Simulation summary

PdAu3In(001) surface in Cmcm, no. 63, 7.9 Å film | PBEsol | density of electronic states g(E) within roughly 0.2 eV on either side of the Fermi level: 0.353 states/eV per atom
Mo2AsS2(010) surface in P21/m, no. 11, 9.5 Å film | PBEsol | electron work function: 4.6 eV
SrYGa4 in I-4m2 | PBEsol | density of electronic states g(E) within roughly 0.2 eV on either side of the Fermi level: 0.592 states/eV per atom | shear modulus (VRH average): 39.83 GPa | Young's modulus (Voigt–Reuss–Hill average): 99.10 GPa | elastic stiffness constant C11: 94.52 GPa | elastic stiffness constant C12: 54.81 GPa | elastic stiffness constant C13: 34.15 GPa
Ba3Pt7Cu2 in R-3m, no. 166, neutral V_Cu, 36-atom cell | vdW-DF2 | density of electronic states g(E) within roughly 0.4 eV on either side of the Fermi level: 0.425 states/eV per atom
ordered CsPbI1.5Br1.5 in Pmc21, no. 26 | PBEsol | average volume per atom: 41 Å³ per atom
Hf3Co2Ga4 in P3, no. 143, neutral Ga_Hf, 27-atom cell | MS0 | density of electronic states g(E) within roughly 0.4 eV on either side of the Fermi level: 0.490 states/eV per atom
VNbO4 in Pmma, no. 51, W_Nb, 1 in 4 | r²SCAN | total spin magnetic moment of the cell: 7 μ_B | maximum local spin moment: 1.419 μ_B
La2PbGe2 in P4/mbm, no. 127 | PET-MAD-S 1.6 (machine-learned potential) | average volume per atom: 27 Å³ per atom
X2-YSO | optB88-vdW (remark: doubtful: it includes the strain energy of another functional's geometry) | ΔE_f: -3.7 eV/atom [measured: formation enthalpy -2868 kJ/mol (high-temperature drop solution calorimetry)]
In5Sn2 in C2/m, neutral In vacancy (site 1 of 3), 28-atom cell | HSE03 | density of electronic states g(E) within roughly 0.4 eV on either side of the Fermi level: 0.436 states/eV per atom
ordered Mg0.2Cd0.4Zn0.4O in I-4m2, no. 119, neutral Li_i, 50-atom cell, from the pure elements | MACE-MPA-0 (machine-learned potential) | energy of formation: -1.3 eV
CrPO5 in P4/n, no. 85 | rVV10 | calculated band-gap energy: 1.1 eV
moissanite-6H (silicon carbide), Mo_Si (site 1 of 3), 16.7% Mo | PBEsol+DMFT | largest paramagnetic-state d-shell local moment at long times: 0.123 μ_B | largest equal-time local magnetic moment of any d shell: 1.742 μ_B
Ca3SO5 in Imm2, no. 44 | PBEsol | bulk modulus: 76 GPa
VAu7Cu8 in C2/m, far pair | HISS (remark: doubtful: it includes the strain energy of another functional's geometry) | defect pairing energy (negative when pairing is favourable): 0.084 eV
TaV2W3 in P4/mmm, no. 123 | r²SCAN+SOC | density of electronic states g(E) within roughly 0.4 eV on either side of the Fermi level: 0.829 states/eV per atom